* bare (-111)-oriented monoclinic HfO₂ surface, one impact of a neutral 50 eV Ar atom, incident along the normal, on a line that passes 0.80 Å from O 1.2 Å below the top and 1.59 Å from Hf 1.2 Å below the top, slab at 0 K: r2SCAN molecular dynamics (remark: one trajectory, not a mean) E_kin of the remaining atoms at the final time step (385 fs) 15.22 eV, final potential energy gain after 385 fs 18.89 eV, energy dissipated by the damping representing the surrounding solid by the end of the 385 fs run 16.50 eV
* Ti-substituted Pca2₁ HfO₂, 12.5% of cation sites, stress-free, one Hf₂₈Ti₄O₆₄ SQS, monodomain, 1 = long axis, 3 = polarization direction with fluorite as the nonpolar reference: r2SCAN+rVV10 (remark: not checked against measurements; functionals disagree widely) piezoelectric modulus e33 -1.84 C/m2
* Al,Sc-codoped polar orthorhombic (Pca2_1) ZrO₂ with Al on 3.12% and Sc on 3.12% of the cation sites and compensating vacancies on 1.56% of the O sites, unstressed, one Zr₃₀AlScO₆₃ SQS, uniform polarization inversion, polar → tetragonal → reversed polar: DFT-r2SCAN (remark: the same calculation in r2SCAN+rVV10 missed its lab check; real films switch at far lower fields) intrinsic Ec from the steepest slope of the path (forward) 6.7 MV/cm, Ec (intrinsic, max. path slope, backward) 3.8 MV/cm
* a-SiO₂ with an OH site density of 4.1 sites/nm², reaction O-H* + Hf(MeCp)2Me(OMe) → O-Hf(MeCp)2Me* + MeOH (Hf(MeCp)2Me(OMe) = methoxo(methyl)bis(methylcyclopentadienyl)hafnium) at a full inhibitor layer of (dimethylamino)trimethylsilane (bound by SiMe3(NMe2) + H* → SiC3H9* + C2H7N; 2.8 per nm²), 1.45 nm² supercell: rev-vdW-DF2//r2SCAN+rVV10 (remark: not checked against measurements; a spectator ligand has slipped on or left its metal; one patch of a glass that a learned potential made; the slab has a lower form) reaction energy before product desorption, relative to the separated reactants 2.57 eV
* low-density non-crystalline InGaZnO₄ (mass density 4.75 g/cm³), In atom (neighbours O at 2.03, 2.08, 2.10, 2.27 and 2.34 Å; nearest metal Zn at 2.93 Å; 2.61 Å from the defect) at interstitial H (charge +1; as a hydroxyl; nearest metals In at 2.6 Å, In at 2.6 Å, In at 3.0 Å, Ga at 3.0 Å and Zn at 3.3 Å): r2SCAN ΔSCF (remark: not checked against measurements; a learned potential made the glass; without the cell's charged background, about 0.2 eV higher per unit of positive charge) In 3d chemical shift in binding energy, referenced to the average of all In sites in the defect-free film 0.05 eV
* isolated neutral Ru–Xe diatomic system, lowest electronic state found, relative to the separated-atom limit: scalar-relativistic ωB97M-V (remark: not checked against measurements) interatomic potential at 2.4 Å 0.457 eV, interatomic potential at 2.6 Å 0.268 eV, interatomic potential at 2.8 Å 0.149 eV, interatomic potential at 3 Å 0.026 eV, interatomic potential at 3.25 Å -0.031 eV
* cristobalite-like GeSe₂ in No. 122, interstitial boron atom (Bᵢ): DFT-HSE06 (remark: a lower state may be missing; the guest may have taken a host atom's site; the host's gap may be too narrow; this method missed its lab check) transition level ε(2+/+) measured from the VBM 0.48 eV, transition level ε(2+/+) measured down from the CBM 2.00 eV
* cyclic adsorbate CH(SiH₂)CHCHCHCH on the Si termination of TiSi(210) (lattice constants a > c > b): rev-vdW-DF2 (remark: this method missed its lab check) formation energy referenced to gas-phase SiH₄, CH₄ and H₂ 4.51 eV
* wz-AlN with Zr and compensating vacancies on 12.5% and 4.17% of the cation lattice sites, respectively, zero stress, one Al₄₀Zr₆N₄₈ special quasirandom structure (SQS): DFT-HSE06 (remark: this method missed its lab check) calculated energy gap (counting any defect levels) 3.7 eV
* silylation channel of the gas-phase RhCl(CO)₂ + SiH₄ reaction leading to Rh(SiH₃)(CO)₂ + HCl: transition-state theory with Eckart tunneling on CCSD(T)//ωB97X-D3(BJ) (remark: not checked against measurements; its basis overbinds saddles with such heavy atoms, so the barrier is probably too low) log10 k_HPL at 100 °C (k in cm³/molecule/s) -14.5, log10 k_HPL at 200 °C (k in cm³/molecule/s) -14.2, log10 k_HPL at 300 °C (k in cm³/molecule/s) -13.9, log10 k_HPL at 400 °C (k in cm³/molecule/s) -13.7
* O₂ adsorbed on TiN(111) terminated by a complete O layer on the sites of the next N layer, not dissociated, surface concentration 1.08E14 cm-2: rev-vdW-DF2 (remark: an idealized termination; at best metastable, as a reacted form is lower in r2SCAN+rVV10; a bond of the surface opens) min. d(O–Ti), adsorbate O to surface Ti 1.80 Å
* dipolar dissociation (DD) channel e⁻ + SnBrI → I⁻ + [SnBr]⁺ + e⁻ (gas phase): ωB97M-V//ωB97X-D3(BJ) (remark: not checked against measurements) 0 K thermochemical threshold energy 6.73 eV
* TiBr₄ in No. 205: rev-vdW-DF2 volume 35 Å^3/atom; vs experiment: volume 35.67 Å³/atom (diffraction)
* Zr3NiO in Cmcm, r2SCAN structure, axes a < c < b: PBEsol + Boltzmann transport with a constant relaxation time (remark: the same calculation in r2SCAN missed its lab check on Hall coefficients for a constant mean free path; a component's sign depends on the scattering that is assumed) weak-field ordinary Hall coefficient at 295 K with the magnetic field along the a axis -1.43 ×10⁻¹⁰ m³/C, low-field ordinary Hall constant at 295 K for a field applied along the b direction (positive if hole-like) -1.43 ×10⁻¹⁰ m³/C, low-field ordinary Hall coeff. (295 K, B ∥ c, n-type negative) -0.342 ×10⁻¹⁰ m³/C, direction-averaged ordinary low-field Hall coefficient RH at 295 K (negative for electrons) -1.07 ×10⁻¹⁰ m³/C
* Zr substituting for one Co atom at a depth of 3.8 Å in Si-terminated CoSi₂(111), off-site relaxation of Zr: r2SCAN+rVV10 on rescaled rev-vdW-DF2 geometries (remark: the same calculation in rev-vdW-DF2 missed its lab check on pure metals; the thin clean slab is slightly more stable with its upper planes slid; a host atom moved far off its site) Zr-for-Co substitutional energy E_subst (reference states: pure solid Zr, pure ferromagnetic solid Co) 1.74 eV
* non-crystalline CaMgSi₂O₆, reaction Mg-O + H2O → Mg-OH + H-O of one molecule with one Mg-O bond, at one 2.02 Å bond picked for a low transition state and for a low product, with the attacked Mg bonded to 5 O, and the leaving O to 1 Si, 1 Mg and 1 Ca at angles of 88° and 118° to the bond: PBE0-D3(BJ) on r2SCAN+rVV10 geometries (remark: the same calculation in r2SCAN+rVV10 missed its lab check on reaction energies; a learned potential made the glass; other bonds change too; the search is unsure in glasses with a metal; the attacked bond doesn't fully break; includes a lasting rearrangement of the glass) ΔE_rxn (vs. free molecule + empty glass, negative = favourable) -1.12 eV
* isolated neutral Co–Pt diatomic system, b = 0 trajectory on the lowest electronic state found, as a function of relative translational energy: scalar-relativistic LDA (remark: not checked against measurements) minimum interatomic separation R_min in a collision at 300 eV 0.860 Å, minimum interatomic separation R_min in a collision at 1000 eV 0.650 Å, minimum interatomic separation R_min in a collision at 3000 eV 0.4751 Å
* Cu-Cu contact between fcc (111) faces with interfacial O at 45.2 at/nm², stack order bottom → top, close-packed atomic rows parallel, both electrodes aligned: RPBE (remark: the same calculation in r2SCAN missed its lab check; an idealized interface; the parted faces rebuild; a lower structure may exist) work of separation at the weakest cut 0.34 J/m^2
* tetragonal (P4mm) PbTiO₃(001) sandwiched between short-circuited Pt(001) electrodes, 17 cation planes thick, ending in PbO, fcc Pt strained to fit the film, single domain, with Ba in place of all the outermost cations at its top interface, polarized away from the top interface, at the interface that the polarization points away from: r2SCAN+rVV10 (remark: not checked against measurements; an interface reacted) number of contacts per unit area between film O and electrode Pt atoms 6.6 per nm², minimum O(film)–Pt(electrode) interatomic distance d_min 1.97 Å, average O(film)–Pt(electrode) contact distance 1.97 Å, number of contacts per unit area between film Ba and electrode Pt atoms 33.2 per nm², minimum Ba(film)–Pt(electrode) interatomic distance d_min 3.10 Å, average Ba(film)–Pt(electrode) contact distance 3.71 Å
* Si(100)-(2×1):H, one H per surface dimer atom, reaction Si-H* + SiMe3(OEt) → Si-SiMe3* + EtOH (ligand exchange on a hydrogen-ended surface), 1.18 nm² surface cell: r2SCAN+rVV10 Si-Si internuclear distance across the new bond in the optimized product structure 2.37 Å
* hexagonal TaB₂, monocrystalline with (10-11) top facet, current flow along [-12-10], zero surface specularity: r2SCAN + a Boltzmann size-effect model (remark: not checked against measurements; its bulk resistivity comes from a calculation that missed its lab check) resistivity at 295 K for a film thickness of 5 nm 17.6 micro-ohm cm, resistivity at 295 K for a film thickness of 10 nm 14.6 micro-ohm cm, resistivity at 295 K for a film thickness of 20 nm 13.1 micro-ohm cm
* dissociation step *CH₃CH(C)NC(CH₃)O → *CH₃C(O)N + *CH₃CHC on the (0001) facet of Co: RPBE//rev-vdW-DF2 Ea from the adsorbed reactant 1.08 eV
* product complex of the gas-phase ligand exchange Ni(CH2CHCH2)Cp + AlH3 → NiH(CH2CHCH2) + AlH2Cp, spin singlet: PW6B95-D3(BJ)//ωB97X-D3(BJ) (remark: not checked against measurements) H(298 K) − ΣH(free reactants, 298 K) -113.7 kJ/mol
* reaction NbCp(CO)4(g) + 2 SiH4(g) → NbSi2(s) + 5/2 C2H2(g) + 4 CO(g) + 4 H2(g): ωB97M(2) with measured sublimation enthalpies and rev-vdW-DF2's formation energy of the solid (remark: the same calculation in ωB97M-V missed its lab check) enthalpy of reaction at 298 K 5.25 eV
* interstitial hydrogen in amorphous indium gallium zinc oxide (In:Ga:Zn = 1:1:4), charge -1 (hydroxyl), O–Zn bond lengths 1.96, 2.11 and 2.43 Å, H to next O 1.73 Å: DFT-r2SCAN (remark: a learned potential made the glass; this method's wavenumbers just missed their lab check) harmonic O–H stretch wavenumber 3197 cm⁻¹, length of the O–H bond 0.991 Å, Bader net charge on hydrogen 0.60 e
* layered hexagonal phase of GaN with an erbium cation fraction of 41.7%, constrained to stay flat, zero stress, one Ga₂₈Er₂₀N₄₈ special quasirandom structure (SQS): DFT-r2SCAN (remark: not checked against measurements) lattice constant a 3.608 Å, cell length c 4.786 Å
* Al₃Sc in No. 221, suspended (110)-oriented film, 3.03 nm in thickness,, 21 atomic layers thick, Al-terminated top and bottom, current in the [001] direction at 300 K: DFT-r2SCAN (remark: not checked against measurements) G_ball/W (ΔEF = -0.2 eV) 21.4 G₀/nm, G_ball/W (ΔEF = -0.1 eV) 21.7 G₀/nm, G_ball/W (ΔEF = +0.1 eV) 18.1 G₀/nm, G_ball/W (ΔEF = +0.2 eV) 17.6 G₀/nm
* TaN in No. 187, WC-type crystal, [0001] shear loading on (10-10), cell otherwise free to relax: DFT-r2SCAN separation of the tantalum–nitrogen neighbours most extended by the load when sheared to 0% strain 2.226 Å, separation of the tantalum–nitrogen neighbours most extended by the load when sheared to 1.4% strain 2.241 Å, separation of the tantalum–nitrogen neighbours most extended by the load when sheared to 3.5% strain 2.268 Å, separation of the tantalum–nitrogen neighbours most extended by the load when sheared to 7% strain 2.321 Å, separation of the tantalum–nitrogen neighbours most extended by the load when sheared to 10.5% strain 2.390 Å, separation of the tantalum–nitrogen neighbours most extended by the load when sheared to 12.2% strain 2.434 Å
* solid Ru(C5Me5)2, molecular crystal, space group Cmce, 2 formula units per primitive cell, hypothetical packing copied from the Fe analogue: r2SCAN+rVV10//rev-vdW-DF2 (remark: the same calculation in rev-vdW-DF2 missed its lab check on differences between like compounds) static sublimation energy without vibrational contributions 113.5 kJ/mol, latent heat of sublimation at 298 K 108.8 kJ/mol
* HfZrO4 in Pc, F on O's site next to N on O's site, an ordered alloy, in its lowest form at each charge: DD-r2SCAN (remark: not checked against measurements) relaxation volume of the defect with charge 0 2.3 Å3, rate of change of formation energy with (001) in-plane biaxial tensile strain at charge 0 -27 meV/%, formation energy change per unit tensile strain under [100] uniaxial stress, defect charge 0 1 meV/%
* gas-phase reaction Ru(MeCp)(dmpd) + NH3 → Ru(MeCp)(NH2) + Hdmpd, dmpd: 2,4-dimethylpentadienyl: transition-state theory on ωB97M-V//PBE0-D3(BJ) (remark: not checked against measurements; the saddle lies below the separated products; the barrier from the reactants' complex may be much higher) log10(k_obs/s⁻¹) under pseudo-first-order conditions, 100 Pa co-reactant, 200 °C -13.0, log10(k_obs/s⁻¹) under pseudo-first-order conditions, 100 Pa co-reactant, 300 °C -9.0, log10(k_obs/s⁻¹) under pseudo-first-order conditions, 100 Pa co-reactant, 400 °C -6.9
* amorphous indium gallium zinc oxide with an atomic ratio of In:Ga:Zn = 4:1:1, H atom (of a hydroxyl; nearest O at 0.987 and 1.69 Å; its O has In at 2.12 Å (which has 6 O), In at 2.27 Å (4 O), In at 2.48 Å (6 O)) at interstitial H (charge -1; as a hydroxyl; nearest metals In at 2.3 Å, Zn at 2.4 Å, In at 2.5 Å, Zn at 2.5 Å and In at 2.7 Å): LAK on r2SCAN geometries (remark: such values missed their lab check, which had only other elements; a learned potential made the glass; it may ionize in a larger cell; metals trap two of the electrons, and in HSE06 such forms are almost never as stable as charge +1) ²H C_Q 0.218 MHz, quadrupole asymmetry parameter η 0.09